Q: What does LDA (VWN) give for Mo2MnV2Co (space group C2/m)?
A: The density of states within about 0.4 eV of the Fermi level is 1.295 states/eV per atom.

Q: What does DFT-r2SCAN give for Ba2Bi2LiAgS2Se4 (space group No. 38)?
A: The mean distance from Ag to its 4 nearest neighbours is 2.639 Å.

Measurements on undoped ZnS (β, F-43m) find a band gap of 3.54 eV (300 K).
Task: estimate the DFT-r2SCAN result for a Co_Zn center in cubic ZnS (dopant: Co, 6.25%).
Answer: calculated widest gap near the Fermi level 1.927 eV and calculated gap between filled and empty levels 1.927 eV

Q: What does DFT (LDA) give for the MgY2Te4 (010) surface (space group No. 12) (6.4 Å slab)?
A: The ionization potential is 5.29 eV.

Task: estimate the DFT-PBEsol result for a P_C center in KC (space group No. 142) (on 1 of 16 sublattice sites).
Answer: substitution energy 0.51 eV

Task: estimate the DFT-HSE06 result for a Nb_Ti center in BaTiS4 (space group No. 15) (on 1 of 8 sublattice sites).
Answer: substitution energy 1.40 eV

When ZnSe (F-43m) is measured, the ionisation energy is 6.7 eV (sum of band gap and electron affinity).
Task: estimate the HISS result for the ZnSe (11-20) surface (space group No. 160) (6.0 Å slab).
Answer: ionization potential 6.73 eV

Task: estimate the N12 result for a neutral V_Zn center (next to 4 S) in Mg2Zn4S5Te (space group No. 143) (36-atom cell, μ_i = μ_i(pure element)) (remark: doubtful: it includes the strain energy of another functional's geometry).
Answer: formation energy 4.32 eV

Q: What does PBEsol+D3(BJ) give for a Sb_Cd center (site 3 of 3) in MgCd6Te7 (space group No. 8) (on 1 of 12 sublattice sites) (remark: doubtful)?
A: The calculated widest gap near the Fermi level is 0.372 eV.

Q: What does HSE12 give for the RuRh4Al5 (110) surface (space group No. 123) (4.2 Å slab)?
A: The work function is 4.75 eV.

Task: estimate the DFT-PBEsol result for Sr3Sc2O5Te (space group No. 123).
Answer: shear modulus (Hill average) 47.76 GPa, Young's modulus (Hill average) 121.4 GPa, elastic constant C11 174.1 GPa and elastic constant C12 98.23 GPa

Q: What does N12 give for La4Ni5PtMn2Si8 (space group I-42m)?
A: The density of states within about 0.4 eV of the Fermi level is 0.615 states/eV per atom, the spin polarisation near the Fermi level is -3.74 % and the largest spin moment on one atom is 2.478 μB.

Task: estimate the DFT-PBEsol result for CsCu3SSe (space group No. 8).
Answer: volume 27.5 Å³ per atom

Q: What does DFT-r2SCAN give for HfNb2P (space group Cmcm)?
A: The volume is 17.4 Å³ per atom.

Q: What does MS2 give for BSiGeP (space group No. 81) (remark: doubtful: it includes the strain energy of another functional's geometry)?
A: The formation energy is -0.09 eV per atom.

Q: What does BLYP give for a neutral N interstitial in Ta8W (space group I4/mmm) (27-atom cell, W-rich) (remark: doubtful: it includes the strain energy of another functional's geometry)?
A: The formation energy is -1.66 eV.

Q: What does PBEsol+DMFT give for the Sc4TiIr5 (110) surface (space group No. 123) (4.4 Å slab)?
A: The largest lasting moment of a d shell in the paramagnet is 0.107 μB, the largest instantaneous moment of a d shell is 1.549 μB and the mass enhancement of the quasiparticles is 1.037.

Task: estimate the DFT-HSE06 result for a Cl_S center (site 4 of 5) in Mo2Re2S5Te3 (space group No. 6) (on 1 of 10 sublattice sites) (remark: doubtful: it includes the strain energy of another functional's geometry).
Answer: substitution energy 0.74 eV

Task: estimate the HISS+SOC result for a sheet of LaHCl2 (space group R3m) (3 layers).
Answer: calculated band gap 6.34 eV

Measurements on LaNbO4 (C2/c) find an optical gap of 4.35 eV (from a fit that allows for excitons, at an unstated temperature, by diffuse reflectance, on a powder).
Task: estimate the DFT-HSE06 result for the (010) surface of LaNbO4 (space group P2/c) (17.0 Å film).
Answer: calculated band gap 5.01 eV

Q: What does DFT-r2SCAN give for Cs2CuMnI2Cl4 (space group No. 69)?
A: The mean electron effective mass is 0.39 electron masses.

Q: What does WC give for a Bi_W center in WPbO4 (space group No. 198) (on 1 of 4 sublattice sites)?
A: The net spin moment of the cell is 1 μB and the largest spin moment on one atom is 0.238 μB.

Task: estimate the MACE-MPA-0 (machine-learned potential) result for a Cd_In center in In2MnZr2S6 (space group No. 12) (on 1 of 6 sublattice sites) (remark: not the ground state).
Answer: substitution energy 0.45 eV

Task: estimate the DFT-PBEsol result for a Mo_Al center in V3Al (space group No. 223) (dopant: Mo, 12.5%).
Answer: lattice constant a 4.753 Å, mean distance from the doped site to its 12 nearest neighbours 2.661 Å and change in volume per atom 0.073 %

Q: What does DFT-r2SCAN give for Pd4Ni4SnGe3 (space group Fmm2)?
A: The formation energy is -0.38 eV per atom.

Task: estimate the MS-PBEl result for the Ca2Pd6Ga (001) surface (space group No. 12) (17.6 Å slab) (remark: doubtful: it includes the strain energy of another functional's geometry).
Answer: surface energy 0.93 J/m²

Task: estimate the rev-vdW-DF2 result for ScBi3Se4TeS (space group No. 8).
Answer: formation energy -0.66 eV per atom

Q: What does DFT-PBEsol give for the SrIn8 (100) surface (space group No. 139) (19.6 Å slab) (remark: doubtful: the cells may differ in a second way, such as a distortion that only some of them made, so their differences needn't come from the stated change)?
A: The surface energy is 0.48 J/m².

Q: What does Hartree-Fock give for ZnHg2In3P3S3 (space group No. 8) (remark: doubtful: it includes the strain energy of another functional's geometry)?
A: The energy of mixing from HgInPS and ZnInPS in the R3m structure is -2.859 meV/atom.

Q: What does DFT-r2SCAN give for a neutral Zn vacancy (site 1 of 3) in MgCd2Zn3Se6 (space group P3m1) (36-atom cell)?
A: The calculated widest gap near the Fermi level is 1.458 eV and the calculated gap between filled and empty levels is 0.000 eV.

Q: What does optB88-vdW give for a Hg_Zn center in SrCa2ZnO4 (space group No. 63) (on 1 of 4 sublattice sites) (remark: doubtful: it includes the strain energy of another functional's geometry)?
A: The substitution energy is 3.30 eV.

Task: estimate the SevenNet-l3i5+D3(BJ) (machine-learned potential) result for a neutral In vacancy (site 3 of 3) in In3Al3PAs5 (space group P1) (36-atom cell, from the pure elements).
Answer: formation energy 1.71 eV